Computed values

PET-OMat-S (machine-learned potential) predicts that a 2D form of PtTe$_2$ has a mean in-plane Young's modulus of the sheet of 53.13 N/m. PBEsol gives NiMn in P4/mmm (+0.75% uniaxial strain along [001]) a lattice constant a of 2.472 Å, a lattice constant c of 3.599 Å, a density of 8.581 g/cm³, a mean distance to the nearest neighbour of 2.472 Å, a shortest distance from Ni to its first shell of neighbours of 2.472 Å and a longest distance from Ni to its first shell of neighbours of 2.509 Å. In the lab, unstrained NiMn (L1_0, P4/mmm) shows a = 2.6, c = 3.55 Å (small primitive tetragonal cell). PET-OMat-S (machine-learned potential) predicts that NiCuAl$_3$ in I4mm has a volume of 13 Å³ per atom. r2SCAN gives Ga$_3$AsSb$_2$ in Imm2 (+3.6% shear strain between [010] and [001]) a mean distance to the nearest neighbour of 2.524 Å, a shortest distance from Ga to its first shell of neighbours of 2.445 Å and a longest distance from Ga to its first shell of neighbours of 2.675 Å. PBE gives CdFeTe2 in P-4m2 a volume of 31 Å³ per atom. PBEsol predicts that ScInGa2O6 in R3 (-3.6% uniaxial strain along [1-100]) has a mean electron mass of 0.30 electron masses. EAM (force field) gives W$_3$Mo$_2$ in Fmmm (-3.6% biaxial strain in the (100) plane) an energy relative to the unstrained cell of 69.76 meV/atom and a mean in-plane stress, positive in tension of -19.30 GPa. LDA predicts that a 2D form of BiSbS$_3$ (-0.75% uniaxial strain in its plane, at right angles to a shortest lattice vector) has a calculated smallest direct gap of 1.168 eV. PBEsol predicts that CaZn2P2 in P-3m1 (+1% biaxial strain in the (0001) plane) (remark: without LO-TO splitting) has a top optical phonon of 295 cm⁻¹. PET-MAD-S 1.6 (machine-learned potential) predicts that Ag$_2$PbO$_2$ in C2/c (-1% uniaxial strain along [100]) has a volume of 18 Å³ per atom. When unstrained Ag2PbO2 (C2/c) is measured, the volume is 17.34 Å³/atom (diffraction). PBE gives Li$_4$AgF$_5$ in C2/m (+1.5% biaxial strain in the (001) plane, other dimensions held) an energy relative to the unstrained cell of 1.962 meV/atom and a mean in-plane stress, positive in tension of 1.885 GPa. PET-OMAD-S (machine-learned potential) predicts that SiTi in I$\bar{4}$m2 has a volume of 15 Å³ per atom. WC predicts that tetragonal PbTiO3 in P4mm has a calculated band gap of 1.9 eV. PBEsol predicts that Sn$_2$STe in P4/mmm has a volume of 28 Å³ per atom. PBEsol predicts that alpha-Ga$_2$O$_3$ in R$\bar{3}$c (-3% biaxial strain in the (0001) plane) has a lattice constant a of 4.855 Å, a lattice constant c of 13.78 Å, a density of 6.642 g/cm³, a mean distance to the nearest neighbour of 1.904 Å, a shortest distance from Ga to its first shell of neighbours of 1.904 Å and a longest distance from Ga to its first shell of neighbours of 2.052 Å. Measurements on unstrained Ga2O3 (R-3c) find a = 4.982, c = 13.433 Å (powder). Measurements on unstrained Ga2O3 (α (corundum), R-3c) find a density of 6.4762 g/cm³ (297 K, X-ray density). MACE-MPA-0 (machine-learned potential) gives NaAlZr$_2$O$_6$ in P4/mmm a lowest optical phonon at the zone centre (negative if imaginary) of -331.2 cm⁻¹.